{"compound": "CrTlNa₂Br₆", "space_group": "R3", "method": "r2SCAN+U+rVV10", "ΔEf [eV per atom]": -1.25}
{"compound": "NpMnCsS₃", "space_group": "P2₁/m", "method": "r2SCAN+rVV10", "ΔEf [eV per atom]": -1.67}
{"compound": "LiSr2Si3", "space_group": "Fddd", "method": "r²SCAN", "ΔEf [eV per atom]": -0.51}
{"compound": "CsRbCuF6", "space_group": "C2", "method": "r²SCAN", "ΔEf [eV per atom]": -2.13}
{"compound": "Sn₆ScLa", "space_group": "P4/mmm", "method": "r²SCAN", "ΔEf [eV per atom]": -0.39}
{"compound": "Sr5W2N7", "space_group": "P-1", "method": "r²SCAN", "ΔEf [eV per atom]": -1.16}
{"compound": "Cu₆Pt₆Y", "space_group": "Immm", "method": "r²SCAN", "ΔEf [eV per atom]": -0.39}
{"compound": "TaCuAl2", "space_group": "P4/mmm", "method": "r²SCAN", "ΔEf [eV per atom]": -0.29}
{"compound": "NbTiB₃", "space_group": "Cmcm", "method": "r²SCAN", "ΔEf [eV per atom]": -0.99}
{"compound": "Al₂YB₂₈", "space_group": "P1", "method": "r²SCAN", "ΔEf [eV per atom]": -0.17}
{"compound": "Co₂KRbSe₄", "space_group": "C2", "method": "r2SCAN+rVV10", "ΔEf [eV per atom]": -0.71}
{"compound": "CdNaAsO₄", "space_group": "Pnma", "method": "r²SCAN", "ΔEf [eV per atom]": -1.65}
{"compound": "Zn4AsNCl2", "space_group": "I-4", "method": "r²SCAN", "ΔEf [eV per atom]": -0.60}
{"compound": "TaAu5", "space_group": "P-62m", "method": "r²SCAN", "ΔEf [eV per atom]": -0.03}
{"compound": "In₃La₂Sr₂", "space_group": "R3̄m", "method": "r²SCAN", "ΔEf [eV per atom]": -0.48}
{"compound": "GaNi₆Y₂", "space_group": "C2/m", "method": "r²SCAN", "ΔEf [eV per atom]": -0.38}
{"compound": "ScCo₃Sr₆O₁₂", "space_group": "P1", "method": "r2SCAN+U", "ΔEf [eV per atom]": -2.61}
{"compound": "CaSbS2F", "space_group": "P4/nmm", "method": "r2SCAN+rVV10", "ΔEf [eV per atom]": -1.94}
{"compound": "Ir₅LaSi₂", "space_group": "Immm", "method": "r²SCAN", "ΔEf [eV per atom]": -0.73}
{"compound": "AlBe₄Pd", "space_group": "F4̄3m", "method": "r²SCAN", "ΔEf [eV per atom]": -0.37}
{"compound": "TaNb6Sb", "space_group": "Amm2", "method": "r²SCAN", "ΔEf [eV per atom]": -0.12}
{"compound": "CuIr₂Rh", "space_group": "P4mm", "method": "r²SCAN", "ΔEf [eV per atom]": 0.03}
{"compound": "RhMnAs", "space_group": "Pnma", "method": "r²SCAN", "ΔEf [eV per atom]": -0.51}
{"compound": "calcium disilicide", "space_group": "P6₃mc", "method": "r²SCAN", "ΔEf [eV per atom]": -0.43, "observed": "CaSi2 (6-layer polytype, R-3m): formation enthalpy = -113.4 kJ/mol (powder, 298 K, Knudsen effusion mass spectrometry and microbalance)"}
{"compound": "RuCo₃Hf₂", "space_group": "P6₃/mmc", "method": "r²SCAN", "ΔEf [eV per atom]": -0.32}
{"compound": "V₃SnBr₈", "space_group": "R3̄m", "method": "r2SCAN+U+rVV10", "ΔEf [eV per atom]": -1.07}
{"compound": "In₂Au₂Pd₃", "space_group": "R3̄m", "method": "r²SCAN", "ΔEf [eV per atom]": -0.38}
{"compound": "Fe₂NiKCl₈", "space_group": "C2/m", "method": "r2SCAN+U+rVV10", "ΔEf [eV per atom]": -1.22}
{"compound": "In₃Y₂Si₂", "space_group": "C2/m", "method": "r²SCAN", "ΔEf [eV per atom]": -0.52}
{"compound": "yttrium orthophosphate", "space_group": "Cmcm", "method": "r²SCAN", "ΔEf [eV per atom]": -3.28}
{"compound": "cubic silver(I) oxide", "space_group": "Pn3̄m", "method": "r²SCAN", "ΔEf [eV per atom]": -0.15, "observed": "formation enthalpy = -7.2 kcal/mol (cubic, 298 K)"}
{"compound": "KF·2H2O", "space_group": "Pmc21", "method": "r2SCAN+rVV10", "ΔEf [eV per atom]": -1.55, "observed": "formation enthalpy = -1159 kJ/mol for KF(H2O)2 (orthorhombic, 298 K)"}